Calculations on Fe2NiPt [I4/mmm] with GGA-PBEsol yield a mean carrier speed at the Fermi energy of 4.460 10⁵ m/s, a highest spin moment of any atom of 2.761 μB, a directionally averaged bare plasma frequency of 6.011 eV, an ab-plane unscreened plasma frequency of 6.021 eV, an unscreened plasma frequency along c of 5.992 eV and an orientationally averaged ρλ figure of merit of 7.996 10⁻¹⁶ Ω m².
With LDA, we obtain for ordered TiSe0.5S0.5 [Imm2] (+1.5% biaxial strain in the (100) plane) a mean carrier speed at the Fermi energy of 2.415 10⁵ m/s, an energy relative to the unstrained structure of 6.229 meV per atom and a mean in-plane stress σ∥ (positive = tensile) of 4.467 GPa.
With GGA-PBE, we obtain for hcp ruthenium [P63/mmc] a mean carrier speed at the Fermi energy of 6.698 10⁵ m/s.
With GGA-PBE, we obtain for Bi2GaTl [P-4m2] (on the lattice of InGaBi2) a mean carrier speed at the Fermi energy of 6.494 10⁵ m/s.
Calculations on titanium disulfide [P-3m1] (+1% biaxial strain in the (0001) plane) with GGA-PBE yield a mean carrier speed at the Fermi energy of 3.120 10⁵ m/s.
With PBEsol+SOC, we obtain for Ge2SiZr [R3m] a mean carrier speed at the Fermi energy of 2.035 10⁵ m/s.
Calculations on trinickel silicide [Pm-3m] (+2.4% biaxial strain in the (111) plane) with GGA-PBE yield a mean carrier speed at the Fermi energy of 1.657 10⁵ m/s, an energy relative to the unstrained structure of 17.24 meV per atom and a mean in-plane stress σ∥ (positive = tensile) of 9.533 GPa.
With GGA-PBE, we obtain for copper [I4/mmm] (remark: doubtful) a mean carrier speed at the Fermi energy of 10.76 10⁵ m/s.
With WC, we obtain for delta-titanium hydride [Fm-3m] (-2.25% biaxial strain in the (110) plane) (remark: doubtful) a mean carrier speed at the Fermi energy of 2.042 10⁵ m/s.
With GGA-PBEsol, we obtain for CoFeNi [P3m1] a mean carrier speed at the Fermi energy of 2.413 10⁵ m/s.
With PBE+D4+SOC, we obtain for selenium [C2/m] a mean carrier speed at the Fermi energy of 5.533 10⁵ m/s.
With GGA-PBEsol, we obtain for Mo2PtRh [Pmm2] (-0.8% biaxial strain in the (100) plane) (remark: doubtful) a mean carrier speed at the Fermi energy of 4.226 10⁵ m/s.
Calculations on fcc silver with LDA yield a mean carrier speed at the Fermi energy of 14.65 10⁵ m/s, a G_Hill of 37.90 GPa, an aggregate Young's modulus Y (VRH) of 103.8 GPa, a single-crystal elastic constant C11 of 155.9 GPa, a single-crystal elastic constant C12 of 120.5 GPa and a single-crystal elastic constant C44 of 62.76 GPa. Experiment gives it a shear modulus of 28 GPa (fcc), a Young's modulus of 76 GPa (fcc, 293 K), a C11 of 122.2 GPa (single crystal), a C12 of 93.4 GPa (A1, single crystal, 298 K, adiabatic) and a C44 of 46.1 GPa.
With rSCAN, we obtain for HfC [P63/mmc] (on the lattice of HfN) (remark: doubtful) a mean carrier speed at the Fermi energy of 4.848 10⁵ m/s.
Calculations on WGeNi [I4mm] with GGA-PBE yield a mean carrier speed at the Fermi energy of 2.992 10⁵ m/s.
Calculations on ZrN [P63/mmc] (+1.5% biaxial strain in the (0001) plane) with GGA-PBE (remark: doubtful) yield a mean carrier speed at the Fermi energy of 4.588 10⁵ m/s.
Calculations on MnCo [P-6m2] with GGA-PBEsol yield a mean carrier speed at the Fermi energy of 3.189 10⁵ m/s.
With GGA-PBE, we obtain for Mn2SnW [Fm-3m] (+3.6% biaxial strain in the (001) plane) a mean carrier speed at the Fermi energy of 2.389 10⁵ m/s, an energy relative to the unstrained structure of 42.28 meV per atom and a mean in-plane stress σ∥ (positive = tensile) of 12.82 GPa.
With LDA, we obtain for Bi2CdSi [P3m1] a mean carrier speed at the Fermi energy of 4.333 10⁵ m/s.
Calculations on In3Lu [Pm-3m] with WC (remark: doubtful) yield a mean carrier speed at the Fermi energy of 7.318 10⁵ m/s.
With PBE+D3(BJ), we obtain for silver aluminate [P4/mmm] (on the lattice of AgGaO2) a mean carrier speed at the Fermi energy of 2.035 10⁵ m/s.
Calculations on ScZr3 [Pm-3m] (on the lattice of CeZr3) with LDA yield a mean carrier speed at the Fermi energy of 3.046 10⁵ m/s.
With PBE+D3, we obtain for antimony [P63/mmc] a mean carrier speed at the Fermi energy of 10.31 10⁵ m/s.
With GGA-PBE, we obtain for B2 ruthenium aluminide [Pm-3m] (remark: doubtful) a mean carrier speed at the Fermi energy of 5.591 10⁵ m/s.